At the DFT (PBEsol) level, η-Sn4Au [Ccce, orthorhombic] (under uniaxial strain of +3% in the [100] direction, other dimensions fixed) (remark: without LO-TO splitting) shows a top optical phonon of 130 cm⁻¹. According to HSE06 hybrid DFT, ordered Cd0.6Hg0.4S0.8Se0.2 [R3m, rhombohedral] (remark: without LO-TO splitting) has a top optical phonon of 292 cm⁻¹. At the r2SCAN meta-GGA level, sodium disulfide (NaS) [P-1, triclinic] (in the NaSe lattice) (remark: without LO-TO splitting) shows a top optical phonon of 445 cm⁻¹. As measured, unstrained NaS (P63/mmc) has a highest zone-centre phonon of 450 cm⁻¹ (powder, Raman). At the r2SCAN meta-GGA level, bismuth oxyselenide (Bi2O2Se) [I4/mmm, tetragonal] (under uniaxial strain of +1% in the [001] direction) (remark: without LO-TO splitting) shows a top optical phonon of 434 cm⁻¹. According to DFT (PBEsol), Al6BAs7 [R3m, rhombohedral] (remark: without LO-TO splitting) has a top optical phonon of 622 cm⁻¹. At the r2SCAN meta-GGA level, ordered In0.25Al0.75As0.25Sb0.75 [R3m, rhombohedral] (in the InAl3PSb3 lattice) (remark: without LO-TO splitting) shows a top optical phonon of 367 cm⁻¹. According to DFT (PBEsol), InZnBa2 [Fm-3m, cubic] (remark: without LO-TO splitting) has a top optical phonon of 98 cm⁻¹. According to CHGNet 0.3.0 (machine-learned potential), tungsten trioxide (WO3) [Pbcn, orthorhombic] (under uniaxial strain of -1% in the [100] direction) (remark: without LO-TO splitting) has a top optical phonon of 1045 cm⁻¹.